We ran CAM-B3LYP on CsCdAuS2 (Cmme) (on the r2SCAN+rVV10 structure) and found that its calculated Eg (direct) is 6.03 eV.
When GdIn3 (Pm-3m) is calculated with vdW-DF3-opt2, the average volume per atom is 24.7 Å^3/atom.
When C1b MnPtSn is calculated with LAK, the lattice parameter a is 6.316 Å. In the lab, it shows a = 6.263 Å (diffraction).
We ran PBE+U on thortveitite-type manganese pyrophosphate and found that its average volume per atom is 12.0 Å^3/atom. Experiment gives it a volume of 11.45 Å³/atom (diffraction).
We ran PBE0 on B2 cesium chloride (on the r2SCAN+rVV10 structure) and found that its calculated Eg (direct) is 7.40 eV. As measured, CsCl (Pm-3m) has a band gap of 8.3 eV.
When t-selenium is calculated with r²SCAN, the crystal cohesive energy is 2.53 eV/atom. In experiments on it, the cohesive energy is 54.3 kcal/mol.
We ran GLLB-SC on olivine-type Cd2GeO4 (Pnma) (on the r2SCAN structure) and found that its calculated bandgap energy is 3.02 eV. Experiment gives Cd2GeO4 (Pnma) an optical gap of 3.15 eV (taken as an indirect transition, at an unstated temperature, from photoelectrolysis spectra).
When ScAlO3 perovskite (Pnma) is calculated with revTPSS, the E_form is -3.36 eV/atom.
We ran vdW-DF2 on RbOs₂O₆ beta-pyrochlore and found that its E_form is -1.52 eV/atom.
We ran revPBE+D3 on scheelite strontium tungstate and found that its lattice parameter a is 5.455 Å and its length of lattice vector c is 12.045 Å. Experiment gives it a = 5.419, c = 11.955 Å (scheelite, 303 K, X-ray powder diffraction).
When 1T-vanadium diselenide is calculated with revTPSS, Reuss's bound, as under hydrostatic pressure, the bulk modulus B0 is 19 GPa. Measurements on it find a bulk modulus of 46.5 GPa (1T trigonal, 300 K, high-pressure powder x-ray diffraction).
When antifluorite potassium oxide (Fm3̄m, No. 225) is calculated with DFT-LDA, the average volume per atom is 19.7 Å^3/atom. Measurements on it find a volume of 22.22 Å³/atom (diffraction).
When α-cadmium sulfate is calculated with vdW-DF2, the calculated Eg (direct) is 2.95 eV.
When Zn₃As₂ (zinc arsenide) (P4₂/nmc, No. 137) is calculated with r²SCAN, the crystal cohesive energy is 2.24 eV/atom.
We ran r2SCAN+D3 on half-Heusler MnNiSb and found that its average volume per atom is 16.8 Å^3/atom. When it is measured, the volume is 17.29 Å³/atom (diffraction).
We ran GGA-PBEsol on CuFeSe2 (P-42m) and found that its E_form is -0.24 eV/atom.
We ran GGA-PBEsol on Li₃NiCoMnO₆ (C2, No. 5) and found that its lattice parameter a is 4.917 Å, its unit cell dimension b is 8.546 Å, its length of lattice vector c is 4.975 Å and its ∠(a, c) is 109.34 °.
We ran B3LYP on RbFeMo₂O₈ (rubidium iron molybdate) (P3̄m1, No. 164) and found that its spin magnetic moment μS on the iron atom is 4.04 μ_B. When RbFeMo2O8 (P-3) is measured, the ordered moment is 3.9 μB (for Fe).
When RbPb₂Br₅ (I4/mcm, No. 140) is calculated with GGA-PBEsol, the average volume per atom is 31.8 Å^3/atom. As measured, it has a volume of 32.05 Å³/atom (diffraction).
When Ba2YCu4O8 (Cmmm) is calculated with rVV10, the bulk modulus B0 is 110 GPa. When Ba2YCu4O8 (Cmmm) is measured, the bulk modulus is 108.4 GPa (powder, synchrotron X-ray diffraction in helium at room temperature).
When Cs₂ZnGe₃S₈ (P2₁/c, No. 14) (on the r2SCAN+rVV10 structure) is calculated with LC-ωPBE (remark: it relaxed far from the starting structure), the calculated bandgap energy is 8.26 eV. Experimentally, Cs2ZnGe3S8 (phase not stated) has a band gap of 3.32 eV.
We ran QSGW with the vertex on Cs3Sb2Br9 (P-3m1) (on the r2SCAN+rVV10 structure) and found that its calculated Eg (direct) is 3.54 eV. Experimentally, it has an optical gap of 2.3 eV (powder).
When CeIn3 (Pm-3m) is calculated with SCAN, the average volume per atom is 25.6 Å^3/atom. In experiments on it, the volume is 25.80 Å³/atom (diffraction).
When CaI₂ (calcium iodide) (P3̄m1, No. 164) is calculated with GGA-PBE, the E_form is -1.65 eV/atom. When CaI2 (P-3m1) is measured, the formation enthalpy is -535 kJ/mol (298 K).